First-principles data

trirutile-type magnesium tantalate, Ge_Mg defect, 1 in 4 by r²SCAN+rVV10 (remark: doubtful) -> calculated largest E_g near the Fermi energy 1.335 eV [experiment: undoped MgTa2O6 (P42/mnm): band gap = 4.28 eV (absorption edge in optical transmission)]